DFT results

Q: What does HSE06 give for Cs2LiAlCl6 (Fm-3m) (using the Cs2LiScCl6 cell parameters)?
A: The computed smallest direct gap is 5.248 eV.

Q: What does LC-ωPBE give for Ti4Pt4Pb3Si (Pmm2)?
A: The computed smallest direct gap is 5.089 eV.

Task: estimate the DD-r2SCANH result for Sc2InAlN4 (R-3m) (biaxial ε∥ = -1.5%, (0001) plane).
Answer: computed smallest direct gap 3.264 eV

Task: estimate the HSE06 result for RbNa2LaI6 (R3).
Answer: computed smallest direct gap 4.597 eV

Q: What does HSE06 give for SrGa2SiN4 (I-42m) (using the CaGa2SiN4 cell parameters)?
A: The computed smallest direct gap is 3.217 eV.

Task: estimate the PBE0 result for SnHf2SiO8 (P2/m).
Answer: computed smallest direct gap 4.763 eV

Q: What does evGW0@PBEsol give for perovskite KZnF3 (Pm-3m)?
A: The computed smallest direct gap is 9.890 eV.

Q: What does PBEsol give for HgInPS (R3m) (remark: doubtful: the gap is so narrow that the bands may be crossed or inverted)?
A: The computed smallest direct gap is 0.065 eV.

Q: What does r2SCAN give for CsNaOsO4 (I-4)?
A: The computed smallest direct gap is 1.515 eV.

Q: What does TASK give for NaC2N2Br (C2/m)?
A: The computed smallest direct gap is 6.415 eV.

Q: What does HSE06 give for Cu2CdSiS2Te2 (Fmm2)?
A: The computed smallest direct gap is 1.252 eV.

Task: estimate the r2SCAN result for BiTaO4 (I41/a).
Answer: computed smallest direct gap 4.004 eV
When BiTaO4 (P-1) is measured, the band gap is 2.77 eV (powder, UV-visible diffuse reflectance).

Q: What does mTASK give for tetragonal PbO?
A: The computed smallest direct gap is 3.582 eV.
As measured, PbO (P4/nmm) has a smallest direct gap of 2.84 eV (300 K, optical absorption).

Q: What does PBEsol give for Cd2Si2PSbAs2 (C2) (+2% axial strain in the [010] direction)?
A: The computed smallest direct gap is 0.467 eV.

Q: What does GW (G0W0 from r2SCAN) give for Ga2AlN3 (I-4m2) (at 10 GPa)?
A: The computed smallest direct gap is 4.430 eV.
Experimentally, Ga2AlN3 (alloy, P63mc) has a band gap of 4.09 eV (film, photoluminescence peak).

Task: estimate the HSE06 result for BNbO4 (I41/amd).
Answer: computed smallest direct gap 4.302 eV

Q: What does OFR2 give for CdZnTe2 (Pmc2_1)?
A: The computed smallest direct gap is 1.171 eV.

Task: estimate the r2SCANh result for CaF2 (Pnma).
Answer: computed smallest direct gap 9.710 eV
Experiment gives CaF2 (fluorite, Fm-3m) a smallest direct gap of 11.7 eV (single crystal, Γ15-Γ1 interband transition, above exciton peak, reflection spectra).

Task: estimate the PBE0 result for In3GaSe3S (R3m).
Answer: computed smallest direct gap 1.879 eV

Q: What does HSE06 give for NaCu3O2 (P-3m1)?
A: The computed smallest direct gap is 2.600 eV.

Task: estimate the HSE06 result for NaMg2AlTe4 (I-42m) (at a pressure of 1.5 GPa).
Answer: computed smallest direct gap 2.975 eV

Task: estimate the HSE06 result for ilmenite-type ZnTiO3.
Answer: computed smallest direct gap 4.795 eV
In the lab, it shows a band gap of 3.06 eV.

Q: What does HSE06 give for Mg4ZnSe5 (R3m) (at a pressure of 6 GPa)?
A: The computed smallest direct gap is 3.393 eV.

Task: estimate the HSE06 result for In3BSb4 (I-42m).
Answer: computed smallest direct gap 0.500 eV and hole mass (harmonic mean over directions) 0.079 m_e

Task: estimate the r2SCAN+D3(BJ) result for CaSnSi2O7 (C2).
Answer: computed smallest direct gap 4.455 eV

Q: What does HSE06 give for Cd3Hg2Se2Te3 (R3m)?
A: The computed smallest direct gap is 0.450 eV.

Task: estimate the HSEsol result for γ-InSe (R3m) (biaxial ε∥ = -1%, (0001) plane).
Answer: computed smallest direct gap 1.232 eV
In the lab, unstrained InSe (rhombohedral, R3m) shows a smallest direct gap of 1.35 eV.

Task: estimate the rVV10 result for AgGaP2Se5S (P1).
Answer: computed smallest direct gap 0.465 eV

Q: What does PBEsol give for AgCuAl2O4 (P-6m2) (+1% biaxial strain in the (0001) plane, other dimensions held)?
A: The computed smallest direct gap is 1.939 eV.

Q: What does DD-RSH-CAM give for ScIn3O6 (R3) (using the YIn3O6 cell parameters)?
A: The computed smallest direct gap is 4.424 eV.

Q: What does LDA give for Ga7AlSe8 (P3m1)?
A: The computed smallest direct gap is 0.840 eV.

Q: What does HSE06+D3 give for BiSeCl (Pmmn)?
A: The computed smallest direct gap is 1.888 eV.